ordered Cd0.6Zn0.4Te in Cm ((100) biaxial strain, ε_∥ = +1.6%, ε_⊥ = 0) was studied in PET-OMAD-S (machine-learned potential), where its E_strain equals 4.883 meV/atom and its avg. in-plane stress (+ = tension) equals 1.481 GPa.
Within HSE, Nb6PdPt in Pm-3 (remark: doubtful) is found to have an electronic density of states near the Fermi level (within about 0.2 eV) of 0.668 states/eV per atom.
C2H8CdI2N4S2 in P2_1/c was studied in DD-RSH-CAM, where its theoretical energy gap equals 5.6 eV. When C2H8CdI2N4S2 (P21/c) is measured, the optical gap is 3.83 eV (ultraviolet cut-off of the transmission spectrum).
BaMoSe3 in P6_3/mmc (at 3 GPa) was studied in r²SCAN, where its V/N equals 25 Å³ per atom.
Within WC, rutile HfO2 is found to have a bulk modulus B of 232 GPa. Experimentally, HfO2 (PbCl2 type, Pnma) has a bulk modulus of 340 GPa.
H6SeSBr2 in R3m (+1% equibiaxial strain in (0001)) was studied in LDA (remark: doubtful), where its hole effective mass (harmonic mean over directions) equals 0.821 m_0.
Within EAM (force field), Fe2Ni7 in P-31m is found to have a G_Hill of 71.20 GPa, an E_Hill of 186.5 GPa, a Hill-averaged Poisson ratio of 0.309, a longitudinal wave speed c_L in a polycrystal of 5.434 km/s, a transverse elastic wave velocity in the polycrystal of 2.855 km/s and a Debye temperature (elastic) of 426.9 K.
Hf7Co6 in R-3m was studied in MACE-MPA-0 (machine-learned potential), where its heat of formation equals -0.3 eV per atom.
NbWGe2Si2 in C2/m ((001) biaxial strain, ε_∥ = +1.6%, ε_⊥ = 0) was studied in PET-MAD-S 1.6 (machine-learned potential), where its E_strain equals 9.614 meV/atom and its avg. in-plane stress (+ = tension) equals 6.312 GPa.
Within r²SCAN, Mo2WAl in P4/mmm is found to have a V/N of 16 Å³ per atom.
ordered MgGeTe0.75S0.25Se in P1 was studied in GGA-PBEsol, where its electron effective mass m* equals 0.24 m_0.
ordered Ba0.5Ca0.5SnO3 in Amm2 was studied in rigid-ion Morse (force field), where its V/N equals 14 Å³ per atom.
Cr6Al2GaB6 in C2/m was studied in GGA-PBEsol, where its V/N equals 9 Å³ per atom.
InGa3N2As2 in R3m (at 8 GPa) was studied in r²SCAN (remark: doubtful: the cell's symmetry or starting geometry may have kept it from a lower structure), where its relative volume variation equals -7.275 %.
Within HSE, ordered TiAs0.125P0.375Sb0.5 in I4/mmm is found to have a heat of formation of -0.6 eV per atom.
Within GGA-PBEsol, Ta2Mo4C3 in C2/m (-0.8% equibiaxial strain in (001)) is found to have a V/N of 13 Å³ per atom.
CuInSeS in Cc (P1 order with 67% unlike pairs) was studied in evGW0@r2SCAN, where its theoretical energy gap equals 0.4 eV. As measured, CuInSeS (I-42d) has a band gap of 1.25 eV (powder, diffuse reflectance).
Ga3Se3S in R-3m was studied in r²SCAN, where its average nearest-neighbor distance ⟨d_NN⟩ equals 2.454 Å, its lattice constant a equals 7.547 Å, its c lattice constant equals 18.44 Å and its average first-shell bond length around the Ga site equals 2.558 Å.
Ti2Mo3 in R-3m was studied in MACE-MPA-0 (machine-learned potential), where its heat of formation equals -0.2 eV per atom.
3R-MoSe2 (under uniaxial strain of +1% in the [0001] direction) was studied in rev-vdW-DF2, where its electron effective mass m* equals 0.60 m_0. As measured, MoSe2 (1H monolayer, P63/mmc) has an electron mass of 0.8 m_e (monolayer, temperature dependence of Shubnikov-de Haas oscillation amplitude).
Within RPA@r2SCAN, ZrMoCN in P3m1 is found to have a heat of formation of -0.4 eV per atom.
Within HSE, B7P3As2Sb2 in R3m is found to have a theoretical energy gap of 0.7 eV.
KCoO2 in P6_3/mmc was studied in GGA-PBEsol, where its heat of formation equals -1.3 eV per atom.
Within PET-OMat-S (machine-learned potential), VPd in P4/mmm is found to have a heat of formation of -0.2 eV per atom.
Within AM05, LiAg2SbSe4 in P-42m is found to have a heat of formation of -0.1 eV per atom.
Within GGA-PBEsol, Fe7Co2Al3 in Immm (ordering with Immm symmetry, 33% of pairs unlike) is found to have a heat of formation of -0.2 eV per atom.
Within LDA, rock-salt YN in Fm-3m (-0.8% biaxial strain in the (110) plane) is found to have an E_strain of 2.270 meV/atom and an avg. in-plane stress (+ = tension) of -3.230 GPa.
Within GAM, AcOH in R-3m is found to have a C33 of 108.9 GPa, a C44 of 33.33 GPa, a Hill-averaged Poisson ratio of 0.270, a longitudinal wave speed c_L in a polycrystal of 4.037 km/s, a transverse elastic wave velocity in the polycrystal of 2.267 km/s and a Debye temperature (elastic) of 285.4 K.
Rh2Ag in P-3m1 was studied in MGGAC, where its electronic density of states near the Fermi level (within about 0.2 eV) equals 1.093 states/eV per atom and its average band velocity magnitude at E_F equals 3.818 10⁵ m/s.
S in Pnnm ((001) biaxial strain, ε_∥ = +3%, ε_⊥ = 0) was studied in HSE06+D3(BJ), where its theoretical energy gap equals 3.3 eV. In the lab, unstrained S (orthorhombic, Fddd) shows a band gap of 2.6 eV.
Within PET-OMat-S (machine-learned potential), V3Re5 in P4/mmm is found to have a C44 of 136.8 GPa, a Hill-averaged Poisson ratio of 0.294, a longitudinal wave speed c_L in a polycrystal of 5.445 km/s, a transverse elastic wave velocity in the polycrystal of 2.941 km/s and a Debye temperature (elastic) of 402.5 K.
Na2SnBrI3 in I4mm was studied in GW (G0W0@r2SCAN), where its theoretical energy gap equals 1.8 eV.